Calculated properties

CsNa2NbO4 in I-42m, -2% (001) biaxial strain / HISS / calculated band gap 6.27 eV
AlGa2N3 in I-4m2 / LDA / calculated band gap 2.55 eV; vs expt.: AlGa2N3 (alloy, P63mc): band gap = 4.09 eV (film, photoluminescence peak)
Hg6Te7Zn in R3m / rev-vdW-DF2 / calculated band gap 0.00 eV
Co3Ni2Pd in P-6m2 / r²SCAN / calculated band gap 0.00 eV